Measurements on Co (P63/mmc) find a work function of 4.97 eV (measured in UHV). We ran r2SCAN meta-GGA on the (10$\bar{1}$0) surface of hcp Co (space group P6$_3$/mmc) and found that its work function is 4.74 eV.
When the (20$\bar{2}$1) surface of La$_3$PdGa$_3$Si$_2$ (space group P$\bar{6}$2m) is calculated with r2SCAN meta-GGA, the work function is 3.31 eV.
Experiment gives TaC (Fm-3m) a work function of 3.8 eV. When the (10$\bar{1}$2) surface of TaC (space group P6$_3$/mmc) is calculated with r2SCAN meta-GGA, the work function is 4.68 eV.
When the (001) surface of Ta$_5$W$_4$B$_2$ (space group Pmmn) is calculated with r2SCAN meta-GGA, the work function is 3.96 eV.
When the (001) surface of ReGaSi (space group P4/nmm) is calculated with r2SCAN meta-GGA, the work function is 3.90 eV.
We ran r2SCAN meta-GGA on the (10$\bar{1}$2) surface of Zr$_5$Ge$_3$ (space group P6$_3$/mcm) and found that its work function is 3.82 eV.
When the (110) surface of LaPrFeN2 (space group Pnma) is calculated with r2SCAN meta-GGA, the work function is 2.68 eV.
We ran r2SCAN meta-GGA on the (331) surface of Rh$_2$Ge (space group Fm$\bar{3}$m) and found that its work function is 4.84 eV.
We ran r2SCAN meta-GGA on the (201) surface of LiMgGa (space group Pnma) and found that its work function is 2.95 eV.
When the (100) surface of Sn$_4$As$_3$Se (space group I4/mmm) is calculated with r2SCAN meta-GGA, the work function is 4.52 eV.
We ran r2SCAN meta-GGA on the (111) surface of Rh$_3$In$_3$Ge$_4$ (space group Im$\bar{3}$m) and found that its work function is 4.32 eV.
We ran r²SCAN+rVV10 on the (101) surface of Sc$_4$Se$_3$S$_2$ (space group C2/m) and found that its work function is 3.64 eV.
When the (102) surface of CaPt$_2$Si$_2$ (space group I4/mmm) is calculated with r2SCAN meta-GGA, the work function is 3.65 eV.
We ran r²SCAN+rVV10 on the (10$\bar{1}$0) surface of AgTe$_2$ (space group P$\bar{3}$m1) and found that its work function is 4.61 eV.
We ran r2SCAN meta-GGA on the (30$\bar{3}$1) surface of RbAg$_3$Au$_2$ (space group P6/mmm) and found that its work function is 3.46 eV.
We ran r2SCAN meta-GGA on the (11$\bar{2}$0) surface of Nb$_4$As$_3$N (space group P6$_3$/mmc) and found that its work function is 4.30 eV.
In experiments on VSi2 (P6222), the work function is 3.2 eV (298 K). When the (310) surface of VSi$_2$ (space group F222) is calculated with r2SCAN meta-GGA, the work function is 4.30 eV.
When the (001) surface of La$_4$GeI$_5$ (space group C2/m) is calculated with r²SCAN+rVV10, the work function is 3.82 eV.
When the (101) surface of Ni$_2$OsIr$_2$ (space group C2/m) (spin-restricted) is calculated with r2SCAN meta-GGA, the work function is 4.82 eV.
When the (0001) surface of Ti$_7$Ge$_2$N$_{10}$ (space group P$\bar{3}$m1) is calculated with r2SCAN meta-GGA, the work function is 5.28 eV.
When the (10$\bar{1}$1) surface of Mo$_2$Tc (space group P$\bar{3}$m1) is calculated with r²SCAN+rVV10, the work function is 4.22 eV.
When the (10$\bar{1}$4) surface of Zr$_3$B$_4$N (space group R$\bar{3}$m) is calculated with DFT (PBEsol), the work function is 3.68 eV.
We ran r²SCAN+rVV10 on the (131) surface of YHf$_3$S$_6$ (space group C2/m) and found that its work function is 3.68 eV.
We ran r2SCAN meta-GGA on the (10$\bar{1}$1) surface of AcBeSi (space group P6$_3$/mmc) and found that its work function is 2.85 eV.
When the (112) surface of Fe$_2$RuBe$_2$Si$_3$ (space group P4/mmm) (spin-restricted) is calculated with r2SCAN meta-GGA, the work function is 4.72 eV.
When the (01$\bar{1}$1) surface of Sc$_9$Mg$_3$O$_2$ (space group P$\bar{3}$m1) is calculated with r2SCAN meta-GGA, the work function is 3.45 eV.
As measured, TaSi2 (P6422) has a work function of 4.75 eV. We ran r2SCAN meta-GGA on the (001) surface of TaSi$_2$ (space group I4/mmm) and found that its work function is 4.15 eV.
When the (100) surface of MgHf$_9$Ga$_2$Sb$_4$ (space group I$\bar{4}$2m) is calculated with r²SCAN+rVV10, the work function is 4.20 eV.
When the (112) surface of Ba$_4$AgHgGeAs (space group P4/mmm) is calculated with r²SCAN+rVV10, the work function is 2.73 eV.
When the (100) surface of La$_2$RuN$_3$ (space group C2/c) is calculated with r²SCAN+rVV10, the work function is 3.08 eV.
When the (30$\bar{3}$1) surface of Ti$_3$Se$_4$ (space group P6$_3$/m) is calculated with r²SCAN+D4, the work function is 4.41 eV.
In the lab, Cu3Ge (ε1, orthorhombic, Pmmn) shows a work function of 4.47 eV (film, epitaxial on c-plane sapphire, average, calibrated against HOPG, KPFM). When the (331) surface of Cu3Ge (space group Fm-3m) is calculated with r2SCAN meta-GGA, the work function is 4.67 eV.